silver tin chloride Ag2SnCl6 (No. 148) / DD-RSH-CAM with spin-orbit coupling / theoretical bandgap 4.9 eV
In4Se3 (Pnnm) / r2SCAN+rVV10 / theoretical bandgap 0.4 eV [experiment: band gap 0.65 eV]
Sc2GeTe4 (R-3m) / r2SCAN+rVV10 / theoretical bandgap 0.8 eV
CrVO4-type InPO4 (No. 63) / r2SCAN+rVV10 / theoretical bandgap 3.3 eV [experiment: band gap 4.5 eV (orthorhombic)]
red lead (Pb3O4) / HSE / theoretical bandgap 2.2 eV [experiment: band gap 2.14 eV (red lead)]
La2O2Se (No. 164) / HSE / theoretical bandgap 3.4 eV
Bi6O8S (No. 12) / HSE / theoretical bandgap 1.8 eV
Cs2AgNbSe4 (Fddd), start: r²SCAN / GW (G0W0 from r2SCAN) / theoretical bandgap 3.3 eV
CdGeAsP (I212121) / DD-r2SCANH with spin-orbit coupling / theoretical bandgap 1.0 eV
strontium rhodium antimonide Sr3Rh2Sb3 (No. 63) / r2SCAN+rVV10 / theoretical bandgap 0.0 eV
α-ZnP2 (No. 96) / HSE / theoretical bandgap 2.1 eV [experiment: band gap 2.21 eV (optical spectra)]
CeHf7O16 (P-1) / r²SCAN / theoretical bandgap 2.3 eV